First-principles data

HSE06 gives CuZn2AlSe4 [I-42m] a formation energy per atom of -0.84 eV atom⁻¹.
r²SCAN+rVV10 predicts that Ga4Sb2S9 [P2_1/m] has a formation energy per atom of -0.59 eV atom⁻¹.
r²SCAN0 gives Mg31MnO32 [Pm-3m] a formation energy per atom of -2.98 eV atom⁻¹.
r²SCAN+rVV10 predicts that KCuTe2 [P4_2/ncm] has a formation energy per atom of -0.48 eV atom⁻¹.
r2SCAN gives CdHfO3 [Pnma] a formation energy per atom of -2.77 eV atom⁻¹.
r2SCAN predicts that CuNb8Mo3O30(O2) [P1] has a formation energy per atom of -2.35 eV atom⁻¹.
r2SCAN predicts that Zn3CrN4 [Pmn21] has a formation energy per atom of -0.27 eV atom⁻¹.
r2SCAN gives CrB-type YbSi [Cmcm] a formation energy per atom of -0.73 eV atom⁻¹. Experiment gives it a formation enthalpy of -102.2 kJ/mol, or -0.5296 eV/atom (298 K, Knudsen effusion mass spectrometry and weight loss).
r²SCAN+rVV10 gives NaCaBr3 [R-3] a formation energy per atom of -2.09 eV atom⁻¹.
r²SCAN+rVV10 gives In5Sn2Bi5 [C2/m] a formation energy per atom of 0.09 eV atom⁻¹.
r²SCAN+rVV10 predicts that YIn15Sb16 [Cm] has a formation energy per atom of -0.22 eV atom⁻¹.
r²SCAN+rVV10 gives CuMgGaTe3 [Cm] a formation energy per atom of -0.52 eV atom⁻¹.
r2SCAN gives BaBS3 [P2_1/c] a formation energy per atom of -1.29 eV atom⁻¹.
r2SCAN predicts that Ca2ZnAs2 [Ibam] has a formation energy per atom of -1.13 eV atom⁻¹.
r2SCAN predicts that Cd3BeTe4 [P-43m] has a formation energy per atom of -0.51 eV atom⁻¹.
HSE06 predicts that Mg4Mo2O9 [C2/c] has a formation energy per atom of -2.38 eV atom⁻¹.
r²SCAN+rVV10 predicts that AuGe2As3 [Cc] has a formation energy per atom of 0.02 eV atom⁻¹.
r²SCAN+rVV10 predicts that příbramite (CuSbSe2) [Pnma] has a formation energy per atom of -0.25 eV atom⁻¹. In experiments on it, the formation enthalpy is -98.49 kJ/mol, or -0.2552 eV/atom (powder, 298 K, EMF).
r2SCAN gives Rh16NbW7O48 [Fmmm] a formation energy per atom of -1.56 eV atom⁻¹.
r²SCAN+rVV10 gives W2AlSi3 [P4mm] a formation energy per atom of -0.28 eV atom⁻¹.
r2SCAN predicts that Al8BC5 [R-3m] has a formation energy per atom of -0.15 eV atom⁻¹.
HSE06 predicts that BaLa2O4 [Pnma] has a formation energy per atom of -3.25 eV atom⁻¹.
r2SCAN predicts that SrCuSb2 [Pnma] has a formation energy per atom of -0.60 eV atom⁻¹.
r2SCAN predicts that orthorhombic CuS [Cmcm] has a formation energy per atom of -0.29 eV atom⁻¹. Experiment gives CuS (hexagonal, P63/mmc) a formation enthalpy of -53 kJ/mol.